{"formula": "rhombohedral MnS2", "sg": "R-3m", "case": "(0001) in-plane biaxial strain of +3.6%", "xc": "r²SCAN+rVV10", "V/N [Å^3/atom]": 21, "experiment": "unstrained MnS2 (Pa-3): volume = 18.76 Å³/atom (diffraction)"}
{"formula": "tetragonal Sc2Au2CuAg", "sg": "I4/mmm", "xc": "HSE06", "V/N [Å^3/atom]": 18}
{"formula": "Ti4TaRh3", "sg": "P4/mmm", "xc": "r²SCAN+rVV10", "V/N [Å^3/atom]": 15}
{"formula": "LaPt2ZnAg", "sg": "F222", "xc": "PET-MAD-S 1.6 (machine-learned potential)", "V/N [Å^3/atom]": 20}
{"formula": "hexagonal Ba2LiAuAs2", "sg": "P-6m2", "case": "(10-10) in-plane biaxial strain of -1%", "xc": "PET-OMat-S (machine-learned potential)", "V/N [Å^3/atom]": 28}
{"formula": "orthorhombic Co6Zn3Si2Ge", "sg": "Cmmm", "case": "(001) in-plane biaxial strain of +2%", "xc": "r²SCAN+SOC", "V/N [Å^3/atom]": 11}
{"formula": "orthorhombic ScCuSnS3", "sg": "Cmc21", "xc": "HSE06", "V/N [Å^3/atom]": 21}
{"formula": "Au4CuSi", "sg": "P4/mmm", "xc": "HSE06", "V/N [Å^3/atom]": 18}
{"formula": "cubic Cu4SeO", "sg": "P-43m", "xc": "PBEsol", "V/N [Å^3/atom]": 17}
{"formula": "orthorhombic Na2PbGeTe2Se2", "sg": "Fmm2", "xc": "LDA", "V/N [Å^3/atom]": 26}
{"formula": "orthorhombic CdBe3Te4", "sg": "Pmm2", "xc": "r2SCAN", "V/N [Å^3/atom]": 25}
{"formula": "hexagonal Sc2CSb", "sg": "P63/mmc", "xc": "HSE06", "V/N [Å^3/atom]": 18}
{"formula": "ZrPtGe", "sg": "F-43m", "case": "at 1.5 GPa", "xc": "MACE-MPA-0 (machine-learned potential)", "V/N [Å^3/atom]": 20, "experiment": "ZrPtGe (Pnma) at ambient pressure: volume = 16.91 Å³/atom (295 K, diffraction)"}
{"formula": "MgIr2In", "sg": "P4/mmm", "xc": "r2SCAN", "V/N [Å^3/atom]": 16}
{"formula": "rhombohedral Pb2Zn3STe4", "sg": "R3m", "xc": "optB88-vdW", "V/N [Å^3/atom]": 33}
{"formula": "LiYTe2", "sg": "P-3m1", "xc": "r2SCAN", "V/N [Å^3/atom]": 29}